Computed values

[GGA-PBEsol] LiAlO₂ (lithium aluminium oxide) [Aem2, #39]: volume = 10.2 Å³ per atom [measured: LiAlO2 (P41212): volume 10.52 Å³/atom (diffraction)]
[SevenNet-0 (machine-learned potential)] Fe₃CoPt₂ [C2/m, #12]: volume = 12.9 Å³ per atom
[EAM (force field)] Ag5Al4 [P-1], -1.5% uniaxial strain along [001]: volume = 16.8 Å³ per atom
[GGA-PBEsol] VW₃O₈ [Imm2, #44]: volume = 10.8 Å³ per atom
[GGA-PBEsol] TaNb₅C₆ [R32, #155], (0001) biaxial strain, ε = -1%: volume = 12.7 Å³ per atom
[r²SCAN] Mo₅Fe [C2/m, #12]: volume = 15.2 Å³ per atom
[r²SCAN] AlNbO₄ (aluminum orthoniobate) [Cmcm, #63]: volume = 11.7 Å³ per atom
[HSE] Zr₅Al₂B₃ [R3̄m, #166]: volume = 17.8 Å³ per atom
[vdW-DF3-opt1] YAgCuPb [F4̄3m, #216]: volume = 20.3 Å³ per atom
[BLYP] Sr₂Zn₂InGa₅ [C2, #5]: volume = 24.0 Å³ per atom
[PET-OMAD-S (machine-learned potential)] Re₂AlGaSi₂ [P4mm, #99]: volume = 13.5 Å³ per atom
[SevenNet-0 (machine-learned potential)] Zn5HgSiO8 [Immm]: volume = 11.3 Å³ per atom
[PET-OMat-S (machine-learned potential)] Mo₃Pd₅ [Pmm2, #25]: volume = 15.4 Å³ per atom
[MACE-MPA-0 (machine-learned potential)] Au₂Se [P3̄m1, #164]: volume = 20.6 Å³ per atom
[GGA-PBEsol] CrNiSi [Pnma, #62], parallel spin configuration: volume = 11.5 Å³ per atom
[r²SCAN] ScHfNi₄Al₂ [P6̄m2, #187]: volume = 14.3 Å³ per atom